Calculated properties

lanthanum aluminum nickel oxide (La2AlNiO6) (P4/mmm), -0.5% isotropic strain within the (001) plane / DFT (PBEsol) / electronic DOS in a window of about ±0.2 eV centered on the Fermi energy: 0.100 states/eV per atom / spin polarisation near the Fermi level: 0.62 % / ΔE vs. the undeformed cell: 0.835 meV per atom / average in-plane stress (σxx + σyy)/2 (tensile > 0): -2.205 GPa
TiSSe, atomically thin sheet, uniaxially strained in-plane by +3%, normal to a shortest lattice vector / DFT (PBEsol) / avg. NN distance rNN: 2.440 Å / geometric thickness (center to center of the outermost atoms): 2.934 Å / shortest bond length from Se to its first coordination sphere: 2.549 Å / maximum first-shell Se–neighbour separation r_max: 2.580 Å / in-plane transverse strain: -0.643 %
NiFe intermetallic (Pm-3m) / PET-OMat-S (machine-learned potential) / structural energy difference relative to the C2/m form: 99.55 meV per atom
Fe2Ni3Ag3 intermetallic (P4mm) / SevenNet-l3i5 (machine-learned potential) / E_f: 0.17 eV atom⁻¹
wurtzite GaN (P63mc), +1.5% [11-20] uniaxial strain / vdW-DF-cx (remark: without LO-TO splitting) / ω_max(Γ): 657 cm-1 [experiment: unstrained GaN (P63mc): highest zone-centre phonon = 692 cm⁻¹ (300 K, inelastic x-ray scattering)]
GeSiO4 (Cmmm), +2.4% uniaxial strain along [001], other dimensions held / DFT (PBEsol) / ΔE vs. the undeformed cell: 8.744 meV per atom / uniaxial tensile stress (negative in compression): 13.58 GPa
ordered Cd0.25Hg0.75Se (P-43m), -1.5% equibiaxial strain in (001), other strain components zero / Stillinger-Weber (force field) (remark: without LO-TO splitting) / ω_max(Γ): 239 cm-1
CrBa2TeO6 (R-3m) / PBE+U / net spin moment: 0.00 Bohr magnetons per atom
Hf2BO (R-3m) / MACE-MPA-0 (machine-learned potential) / bulk modulus K: 160 GPa
CaBi2 intermetallic (Cmcm) / WC (remark: doubtful: it includes the strain energy of another functional's geometry) / E_f: -0.59 eV atom⁻¹
magnesium copper oxide (MgCuO2) (P-6m2) / DFT (r2SCAN) / mean atomic volume: 10.8 Å3/atom
cadmium iodide (CdI2), atomically thin sheet / DFT (PBE) / mean in-plane stiffness (2D Young's modulus): 21.20 N/m
TiRh3 intermetallic (Pm-3m), lattice fixed to that of TiPd3 / DFT (LDA) / electronic DOS in a window of about ±0.2 eV centered on the Fermi energy: 0.916 states/eV per atom / average band velocity magnitude at EF: 4.054 10⁵ m/s
Hg2AsI (P3m1) / DFT (PBEsol) / a: 4.168 Å / cell parameter along the c axis: 7.691 Å / density: 8.655 g/cm^3 / avg. NN distance rNN: 2.791 Å
rutile-type ZrO2, -2.25% isotropic strain within the (001) plane / DFT (PBEsol) (remark: without LO-TO splitting) / ω_max(Γ): 808 cm-1 [experiment: unstrained ZrO2 (monoclinic, P21/c): highest zone-centre phonon = 757 cm⁻¹ (highest Raman-active mode, Raman spectroscopy)]
rubidium platinum nickel hydride (Rb4PtNiH4) (P4/mmm) / DFT (PBEsol) / E_f: -0.11 eV atom⁻¹
niobium titanium oxide (NbTi3O8) (P63mc) / DFT (r2SCAN) (remark: doubtful) / electronic DOS in a window of about ±0.4 eV centered on the Fermi energy: 0.318 states/eV per atom
PdPt3GeSi3 (Pm) / DFT (PBE) / electronic DOS in a window of about ±0.2 eV centered on the Fermi energy: 0.233 states/eV per atom
Na3SbS3 (R3c), at a pressure of 6 GPa / HSE06@PBE (remark: doubtful: the step to a band edge, which was taken from another method's bands, may not hold here) / calculated energy band gap: 2.96 eV
ZrSi2O6 (C222), -4.5% isotropic strain within the (100) plane / DFT (PBEsol) / calculated energy band gap: 4.94 eV
tantalum phosphide (TaP2) (C2/m) / SevenNet-0 (machine-learned potential) / mean atomic volume: 16.2 Å3/atom
MgZnO2 (P4/mmm) / PET-OMat-S+D3(BJ) (machine-learned potential) / mean atomic volume: 9.7 Å3/atom
InP2N3 (Cm) / DFT (PBE) / mh* (harmonic average over directions): 0.643 mₑ / GH: 38.16 GPa / VRH Young's modulus: 101.4 GPa
MoSiC2 (P-4m2) / DFT (PBE) / bulk modulus K: 204 GPa